Simulation summary

compound  symmetry  system  functional  result  measured
cubic CdRhIrTi  F-43m, no. 216  -  HSE12  cell volume per atom 15 Å^3/atom  -
hexagonal RhSb  P6_3/mmc, no. 194  -  vdW-DF  cell volume per atom 21 Å^3/atom  RhSb (Pnma): volume = 18.23 Å³/atom (diffraction)
BaGaAlSe4  P4/nbm  -  r2SCAN+rVV10  reciprocal of the direction-averaged inverse hole effective mass 0.642 m₀  -
orthorhombic Ca3SSe2  Immm, no. 71  -  SCAN+rVV10  cell volume per atom 25 Å^3/atom  -
CdAlSiN3  P21  -  DFT-HSE06  mean Cd-site bond distance (CN = 5) 2.392 Å  -
rhombohedral Al2GaSc2N5  R-3m, no. 166  -  DFT-PBEsol  incompressibility 231 GPa  -
tetragonal TaSrO3  P4/mbm, no. 127  -  DFT-PBEsol  E_form -3.0 eV atom⁻¹  -
rhombohedral ZrMgO3  R3c, no. 161  -  PET-OMAD-S (machine-learned potential)  VRH shear modulus G 81.80 GPa; polycrystalline Young's modulus (Hill) 208.4 GPa; second-order elastic constant C11 280.8 GPa; second-order elastic constant C12 122.6 GPa; second-order elastic constant C13 92.49 GPa; second-order elastic constant C33 223.0 GPa  -
tetragonal HfZnCu2S4  I-42m, no. 121  -  DFT-PBEsol  VRH shear modulus G 17.24 GPa; polycrystalline Young's modulus (Hill) 48.46 GPa; second-order elastic constant C11 102.3 GPa; second-order elastic constant C12 85.47 GPa; second-order elastic constant C13 72.93 GPa  -
tetragonal AgLaMg2F8  I4/mmm, no. 139  -  PET-MAD-S 1.6 (machine-learned potential)  cell volume per atom 13 Å^3/atom  -
MgTa2Se6  Imm2  -  DFT-r2SCAN  cell volume per atom 25 Å^3/atom  -
orthorhombic Ga2SeTe2  Imm2, no. 44  at 4 GPa  DFT-PBEsol  min. optical phonon freq. at Γ (imag. as negative) 46.55 cm⁻¹; orientation-averaged phonon thermal conductivity at 300 K 3.203 W/m·K; Tr(κ_L)/3 at 300 K with zero isotopic mass variance 3.255 W/m·K  -
GeSiCSn  R3m  -  DFT-HSE06  E_form 0.4 eV atom⁻¹  -
trigonal Sn7Ge4Si  P3m1, no. 156  -  DFT-HSE06  calculated band gap E_g 0.0 eV  -
Fe6BSi2  P-62m  -  DFT-HSE06  E_form -0.2 eV atom⁻¹  -
VCo3Ga2  P4/mmm  -  HSEsol  incompressibility 240 GPa  -